GGA-PBEsol predicts that TaNbO₅ (space group Pm, #6) (under uniaxial strain of +2% in the [100] direction, other dimensions fixed) (remark: doubtful) has a harmonic mean of the directional hole effective masses of 2.095 m_e.

GGA-PBE gives RbF (space group Fm-3m, #225) (keeping the CsF lattice) a Hill-averaged Poisson ratio of 0.184, a polycrystalline longitudinal sound velocity of 2.408 km/s, an isotropic aggregate V_S of 1.498 km/s and a Debye temperature derived from elastic moduli of 160.7 K. When unstrained RbF (rock salt, Fm-3m) is measured, the Poisson's ratio is 0.299 (295 K, Hill average of single-crystal constants, ultrasonic pulse), the longitudinal speed of sound is 3.416 km/s (295 K, Hill average of single-crystal constants, ultrasonic pulse), the transverse speed of sound is 1.82 km/s (polycrystal) and the Debye temperature is 215.1 K (single crystal, 295 K, from elastic constants, Hill average of room-temperature elastic constants, ultrasonic pulse).

GGA-PBE predicts that TiSiC2 (space group P3m1) has a calculated min. direct gap of 1.039 eV.

PBE+U predicts that KVF₄ (space group Pmmn, #59) has a highest spin moment of any atom of 1.890 Bohr magnetons.

r²SCAN predicts that Ba3HfTi2O9 (space group Pmm2) (+1.6% uniaxial strain along [010], other dimensions held) has a calculated min. direct gap of 2.900 eV.

r²SCAN predicts that a sheet of WS2 has a VBM depth below vacuum of 5.89 eV.

GGA-PBEsol gives In₂TeSe (space group P4/mmm, #123) (under 1.5 GPa pressure) a cell volume per atom of 24.3 Å³/atom.

GW (G0W0@LDA) predicts that 3C-SiC (space group F-43m, #216) (-1% equibiaxial strain in (001)) has a calculated min. direct gap of 5.690 eV. Measurements on unstrained SiC (3C, F-43m) find a smallest direct gap of 6.0 eV (298 K).

r²SCAN gives La₂MnNiO₆ (space group Fm-3m, #225) a highest spin moment of any atom of 2.996 Bohr magnetons. As measured, La2MnNiO6 (double perovskite) has an ordered moment of 3 μB (ceramic, for Mn, neutron diffraction).

SevenNet-l3i5 (machine-learned potential) predicts that TiN (+1.2% equibiaxial strain in (001)) (remark: without LO-TO splitting) has a highest optical phonon frequency at Γ of 503 1/cm.

GGA-PBEsol predicts that ScIn₂AlO₆ (space group R3, #146) (under uniaxial strain of +2% in the [0001] direction, other dimensions fixed) has an electron effective mass m* of 0.32 m_e.

r²SCAN predicts that TiNb2TaO8 (space group Pm) (+1.6% biaxial strain in the (010) plane) has a lattice constant a of 4.906 Å, a b-axis length of 2.920 Å, a unit cell dimension c of 9.842 Å, a theoretical density of 6.391 g/cm3, a mean NN distance of 1.975 Å and a shortest Ta–neighbor distance in the first coordination shell of 1.991 Å.

r²SCAN gives paraelectric SrBi₂Ta₂O₉ (space group I4/mmm, #139) (under 4 GPa pressure) a lattice constant a of 3.892 Å, a unit cell dimension c of 24.22 Å, a theoretical density of 9.156 g/cm3 and a mean NN distance of 2.095 Å. As measured, SrBi2Ta2O9 (orthorhombic layered perovskite, Cmc21) at ambient pressure has a density of 8.785 g/cm³ (theoretical density from lattice constants). As measured, SrBi2Ta2O9 (I4/mmm) at ambient pressure has a = 3.927, c = 25.142 Å (diffraction).

GGA-PBEsol predicts that Pb₂HfNbO₆ (space group P4/mmm, #123) (-1.2% equibiaxial strain in (110)) has a N(E) within ~0.2 eV of E_F of 0.425 states/eV per atom, a strain energy of 5.100 meV atom⁻¹ and a mean in-plane stress σ_∥ (positive = tensile) of -4.823 GPa.

PET-OMat-S (machine-learned potential) predicts that HfSi₅N₈ (space group R-3m, #166) has a lowest optical phonon frequency at Γ (imaginary shown as negative) of 110.0 1/cm.

GW (G0W0@PBE) gives rutile GeO₂ (+0.8% [100] uniaxial strain) a calculated electronic band gap of 3.03 eV. In experiments on unstrained GeO2 (rutile, P42/mnm), the band gap is 4.68 eV (10 K, optical absorption).

GGA-PBEsol predicts that Ba₃SnTi₂O₉ (space group P4/mmm, #123) (keeping the Pb₃SnTi₂O₉ lattice) has a calculated min. direct gap of 1.974 eV.

GGA-PBEsol gives Ti4Al2CN (space group P-3m1) (-1.5% biaxial strain in the (0001) plane) a cell volume per atom of 13.0 Å³/atom.

r²SCAN gives Hf₃Zr₃N₄O₆ (space group Cm, #8) (+3% [010] uniaxial strain) a cell volume per atom of 14.2 Å³/atom.

PET-OMat-S (machine-learned potential) predicts that Co₃Cu (space group P-6m2, #187) has a lowest optical phonon frequency at Γ (imaginary shown as negative) of 87.94 1/cm.

GGA-PBE gives Ga₄Al₂Sb₂PN₃ (space group Pm, #6) a N(E) within ~0.4 eV of E_F of 0.221 states/eV per atom.

SevenNet-l3i5+D3(BJ) (machine-learned potential) gives TaNbV₂O₁₀ (space group Amm2, #38) (+3% equibiaxial strain in (001)) a cell volume per atom of 16.7 Å³/atom.

PBE+D3 gives Ag2CuLaCl6 (space group Fm-3m) (at 2 GPa) a cell volume per atom of 25.9 Å³/atom.

GGA-PBE predicts that CdS (space group P6₃mc, #186) has a calculated min. direct gap of 1.070 eV. In experiments on CdS (cubic, F-43m), the band gap is 2.41 eV.